formula  symmetry  theory  remark  calculated electronic band gap [eV]  experiment
Pt12HfMg3  P4/mmm  r2SCAN  -  0.0  -
ScPSe4  P-1  HSE06  -  1.7  -
Sr2Pt4ZnAs3  P-4m2  r2SCAN  -  0.0  -
ScKRb2I6  Fm-3m  HSE06  -  3.5  -
silver orthovanadate  C2/c  HSE06  -  2.0  -
indium monoselenide  I4/mcm  HSE06  -  0.2  InSe (phase not stated): band gap 1.2 eV (direct, bulk)
X1-yttrium orthosilicate  -  HSE06  -  6.5  Y2SiO5 (C2/c): optical gap 6.69 eV (8 K)
RaTl2Po2  R-3m  HSE06  -  1.7  -
Al2Ca5Sb  I4/mcm  r2SCAN  -  0.0  -
Bi3TmTl4S8  R-3m  HSE06  4f levels left out  1.1  -
C8H8FNO  Cc  r2SCAN+rVV10  -  3.2  -
C38H32F2N2Si2  P-1  r2SCAN+rVV10  -  2.2  -
Ta2Sm2O7Cl2  C2/m  GW (G0W0 from r2SCAN)  4f levels left out  5.2  -
Mn2CoO6  C2/m  HSE06  -  2.5  -
ZnLi2SiSe4  I-4  HSE06  -  3.8  -
Tl2CeSnTe4  P2/m  HSE06  -  0.0  -
HgCuRb2F6  I4/mmm  r2SCAN+U  -  2.5  -
La2MgGe2  P4/mbm  HSE06  -  0.0  -
marcasite-type ruthenium ditelluride  Pnnm  HSE06  -  1.1  RuTe2 (phase not stated): band gap 0.25 eV
CeAg2NaCl6  P2_1/c  r2SCAN+U  -  2.2  -
NpAcNa2Cl8  P2/m  r2SCAN+rVV10  -  1.8  -
RbCu2HfCl8  P-1  HSE06  -  1.1  -
Ni2FeGe  P4/mmm  HSE06  -  0.0  -
AuLuEuTe3  P2_1/m  HSE06  -  0.4  -
Sr2GeSi  P2_1/m  r2SCAN  -  0.0  -
RhPb2NaO6  R3  HSE06  -  0.0  -
Fe3SrBa4O12  Im-3m  HSE06  -  0.0  -
NbTaGe  Fmmm  r2SCAN  -  0.0  -
CmBr2F  R3m  HSE06  -  4.7  -
TiHfSe4  C2/m  r2SCAN+rVV10  -  0.1  -
CePb2RbBr8  P2/m  r2SCAN+U  -  2.1  -
TlNa4Br5  Immm  r2SCAN+rVV10  -  3.3  -